Formula & Symmetry & Case & Functional & Remark & Result & experimental value \\
\hline
intermetallic Ti6Nb4CoPd & I4/mmm & +1.5% (110) biaxial strain & DFT-r2SCAN & - & volume 16.4 Å³/atom & - \\
ZnCN2 & R-3m & - & DFT-PBEsol & without LO-TO splitting & highest zone-center phonon 2073 cm-1 & - \\
Ge3Sn2S3Se2 & R3m & at 2 GPa & DFT-r2SCAN & - & volume 22.6 Å³/atom & - \\
potassium silver phosphide K3Ag3P2 & R-3m & - & DFT-r2SCAN & - & volume 26.4 Å³/atom & - \\
intermetallic ZrGa2 & P6/mmm & - & DFT (LDA) & without LO-TO splitting & highest zone-center phonon 310 cm-1 & - \\
titanium palladium antimonide TiPd5Sb & P4/mmm & - & PET-OMat-S (machine-learned potential) & - & elastic constant C44 69.75 GPa; Poisson's ratio (Hill average) 0.330; longitudinal speed of sound in a polycrystal 4.652 km/s; transverse speed of sound in a polycrystal 2.343 km/s; elastic Debye temperature 304.0 K & - \\
intermetallic Sc3Ti3Ru2Al4 & I4/mmm & +2.25% shear, axes [100] and [001] & DFT-r2SCAN & without LO-TO splitting & highest zone-center phonon 363 cm-1 & - \\
epsilon-InSe & - & uniaxial [0001] strain of +1.6% & r²SCAN+D3(BJ) & - & lowest optical phonon at the zone centre (negative if imaginary) 15.20 cm⁻¹ & - \\
manganese beryllium zinc oxide MnBeZn2O4 & I-42m & ε = -2.4% along [110], all other strain components zero & MS1 & - & largest spin moment on one atom 4.431 μB & - \\
Hg3MgS2Se2 & Cmm2 & - & PET-OMAD-S (machine-learned potential) & - & bulk modulus 53 GPa & - \\
lead cadmium tin telluride Pb2CdSn3Te6 & C2/m & - & PET-MAD-S 1.6 (machine-learned potential) & - & bulk modulus 39 GPa & - \\
Ca2RuZn6 & P-3m1 & - & optB88-vdW & - & density of states within about 0.2 eV of the Fermi level 0.414 states/eV per atom & - \\
CdScInO4 & Imma & - & DFT-r2SCAN & - & volume 13.5 Å³/atom & - \\
barium gold phosphide Ba2AuP & Fm-3m & - & MACE-MPA-0 (machine-learned potential) & - & bulk modulus 30 GPa & - \\
NaGaPH & P3m1 & - & PET-MAD-S 1.6 (machine-learned potential) & - & formation energy -0.44 eV/atom & - \\
Ta2Sn & P63/mmc & - & PET-OMat-S (machine-learned potential) & - & lowest optical phonon at the zone centre (negative if imaginary) -100.6 cm⁻¹ & - \\
rubidium sodium gallium iodide Rb2NaGaI4 & P2/m & lattice fixed to that of K2NaGaI4 & DFT-r2SCAN & - & lowest optical phonon at the zone centre (negative if imaginary) 25.11 cm⁻¹; mean electronic relative permittivity 3.611; long-wavelength refractive index (mean over directions) 1.900 & - \\
Zn5SSe4 & R3m & - & DFT-HSE06 & - & calculated band gap 2.54 eV & ZnS0.2Se0.8 (P63mc): band gap = 2.84 eV (nanostructure, UV-vis absorption edge) \\
Sr2SSe & R3m & - & DFT-r2SCAN & without LO-TO splitting & highest zone-center phonon 226 cm-1 & - \\
InAl2P2Sb & Imm2 & lattice fixed to that of InAl2P2As & CAM-B3LYP & - & calculated smallest direct gap 3.450 eV & - \\
Al5P3As2 & R3m & - & PET-OMat-S (machine-learned potential) & - & formation energy -0.56 eV/atom & - \\
lanthanum nickel silicide LaNi2Si2 & I4/mmm & - & DFT-r2SCAN & doubtful & volume 16.3 Å³/atom & - \\
AgAlSiSe4 & I-4 & - & PET-OMAD-S (machine-learned potential) & - & elastic constant C44 27.46 GPa; highest zone-centre vibration of the computed cell 416.1 cm⁻¹; Poisson's ratio (Hill average) 0.270; longitudinal speed of sound in a polycrystal 3.645 km/s; transverse speed of sound in a polycrystal 2.046 km/s; elastic Debye temperature 236.0 K & - \\
lanthanum gold antimonide LaAuSb & P3m1 & - & DFT-HSE06 & - & bulk modulus 74 GPa & - \\
half-Heusler ZrNiGe & - & +3% (001) biaxial strain & DD-RSH-CAM & - & calculated smallest direct gap 0.804 eV & - \\
tetragonal Pt2Si & - & +1.8% shear, axes [110] and [001] & DFT-PBEsol & without LO-TO splitting & highest zone-center phonon 347 cm-1 & - \\
Mg2Cd4S3Se3 & P3m1 & +1% (0001) biaxial strain & PET-MAD-S 1.6 (machine-learned potential) & - & energy relative to the unstrained cell 1.415 meV/atom; mean in-plane stress, positive in tension 0.854 GPa & - \\
zinc indium titanium oxide ZnIn2TiO6 & R3 & uniaxial [0001] strain of -1.5% & DFT-PBEsol & - & static dielectric constant 21.2 & - \\
indium gallium aluminum phosphide In2Ga3AlP6 & Pmm2 & - & DFT-PBEsol & - & longitudinal speed of sound in a polycrystal 5.734 km/s; transverse speed of sound in a polycrystal 3.233 km/s; elastic Debye temperature 383.1 K & - \\
Hg5S3SeTe & R3m & - & MACE-MPA-0 (machine-learned potential) & - & shear modulus (Hill average) 13.80 GPa; Young's modulus (Hill average) 37.26 GPa; elastic constant C11 64.31 GPa; elastic constant C12 31.41 GPa; elastic constant C13 26.98 GPa; elastic constant C33 73.75 GPa & - \\
barium oxide BaO3 & Aea2 & at 10 GPa & r²SCAN+D3(BJ) & - & lowest optical phonon at the zone centre (negative if imaginary) -73.53 cm⁻¹; mean electronic relative permittivity 3.233; long-wavelength refractive index (mean over directions) 1.798 & - \\
palladium gold oxide PdAuO2 & C2/m & - & DFT-PBEsol & - & volume 13.7 Å³/atom & - \\